First-principles data

Crystal	Space group	System	Functional	Average volume per atom [Å³/atom]	measured
BaGeF6	R-3	-	r2SCAN	15.0	BaGeF6 (R-3m): volume = 13.63 Å³/atom (diffraction)
orthorhombic O4 Zn2 Zr1	Pbam, #55	-	PET-MAD-S 1.6 (machine-learned potential)	11.8	-
hexagonal As1 Au1 Mg1	P6_3mc, #186	-	r2SCAN	19.6	-
orthorhombic Al6 As1 P5	C222, #21	+1.6% uniaxial strain along [010]	r2SCAN	21.0	-
cubic Ni3 Pd1 Si8	Pm-3m, #221	-	PET-OMAD-S (machine-learned potential)	13.8	-
Bi3SbO2Se4	Cm	-	PBEsol	23.9	-
2H-silicon carbide	-	-	TM	10.3	volume = 10.34 Å³/atom (diffraction)
magnesite (magnesium carbonate)	R-3c, #167	-0.75% biaxial strain in the (0001) plane	PET-OMat-S (machine-learned potential)	9.5	unstrained MgCO3 (R-3c): volume = 9.29 Å³/atom (diffraction)
rhombohedral As3 Ga1 In4 Sb2	R3m, #160	at 6 GPa	r2SCAN+D3(BJ)	27.0	-
trigonal SiSe2 (silicon diselenide)	P-3m1, #164	-	r2SCAN+D4	21.7	SiSe2 (Ibam): volume = 28.25 Å³/atom (diffraction)
K3AuO	Pm-3m	-	r2SCAN	28.6	volume = 28.78 Å³/atom (diffraction)
Be3Mg3S5Te	P3m1	-	SCAN+rVV10	19.6	-
rhombohedral C1 Se1 Ti1 Zr1	R3m, #160	-	r2SCAN	14.9	-
Co3Si	Pm-3m	+1.5% biaxial strain in the (111) plane	AM05	10.3	-
orthorhombic Mo1 Ta3	Immm, #71	-	HSE06	17.4	-
tetragonal CdCN2 (cadmium cyanamide)	I-42d, #122	-	PET-OMat-S (machine-learned potential)	17.5	CdCN2 (R-3m): volume = 13.10 Å³/atom (diffraction)
AsTaO4	Pnc2	-	MACE-MPA-0+D3(BJ) (machine-learned potential)	12.8	-
zinc-blende beryllium telluride	-	-	OFR2	22.4	-
tetragonal Au2 Sn1 Te4 Zn1	I-42m, #121	-	PET-OMat-S (machine-learned potential)	32.7	-
rhombohedral Cd1 Hg1 S1 Te1	R3m, #160	-3.6% biaxial strain in the (10-10) plane	MACE-MPA-0 (machine-learned potential)	30.5	-
tetragonal Mg1 Rh2 W1	P4/mmm, #123	-	PET-OMAD-S (machine-learned potential)	14.6	-
rhombohedral Cd1 Pb1 Se2	R-3m, #166	+1% uniaxial strain along [0001]	r2SCAN	26.2	-
trigonal C2 Si1 Zr1	P3m1, #156	+2.4% biaxial strain in the (0001) plane	PBEsol	13.4	-
triclinic Al1 F6 K1 Sn1	P1, #1	-	PBEsol	14.7	-